Computed values

| Formula | Symmetry | Case | Theory | Remark | Result | measured |
|---|---|---|---|---|---|---|
| ZrCl2 | - | sheet | HSE06@PBE | - | theoretical E_g^dir 1.163 eV | - |
| ordered GeSe0.25S1.75 | - | free-standing 2D crystal | GGA-PBEsol | doubtful | ionisation energy 6.13 eV | - |
| ordered PbZr0.5Hf0.5O3 | P4/mmm, No. 123 | - | SevenNet-l3i5 (machine-learned potential) | - | frequency of the lowest Γ-point optical mode (negative values denote imaginary frequencies) -124.6 1/cm | - |
| antiperovskite Na3OCl | - | fixed Na3OBr cell | HSE06@PBE | - | theoretical E_gap 3.42 eV | - |
| Cu6AsPO8 | P23, No. 195 | - | GGA-PBEsol | doubtful | density of electronic states g(E) within roughly 0.4 eV on either side of the Fermi level 0.222 states/eV per atom | - |
| matlockite (PbFCl) | P4/nmm | - | revPBE | doubtful | hole conductivity effective mass (directional harmonic mean) 0.961 m0 | - |
| HfZrPtP | P21/m | - | GGA-PBE | - | density of electronic states g(E) within roughly 0.2 eV on either side of the Fermi level 0.480 states/eV per atom | - |
| ordered Ni3Ga0.5Al0.5 | P4/mmm, No. 123 | pressurized to 3 GPa | WC | - | density of electronic states g(E) within roughly 0.2 eV on either side of the Fermi level 0.926 states/eV per atom; spin polarization near the Fermi level -32.58 %; highest spin magnetic moment among all atomic sites 0.227 μ_B | - |
| Mn6ZnGeC2 | P4/mmm, No. 123 | +2.25% [100]/[001] shear strain | GGA-PBEsol | - | average nearest-neighbor distance 2.030 Å; shortest Zn–neighbor distance in the first coordination shell 2.655 Å; largest Zn–ligand distance in the first coordination shell 2.777 Å | - |
| Mo4AlC3 | P63/mmc, No. 194 | - | r²SCAN | - | a-axis lattice constant 3.099 Å; c 23.31 Å; ρ 7.656 g/cc; average nearest-neighbor distance 2.211 Å; shortest C–neighbor distance in the first coordination shell 2.058 Å; largest C–ligand distance in the first coordination shell 2.219 Å | - |
| CoPdNi2 | R3m, No. 160 | - | GGA-PBE | - | formation energy from the elements 0.07 eV per atom | - |
| KBe2BO3F2 | R-3c, No. 167 | - | HSE06+D3(BJ) | - | theoretical E_g^dir 8.052 eV | KBe2BO3F2 (R32): optical gap = 9.7 eV (7 K, lowest) |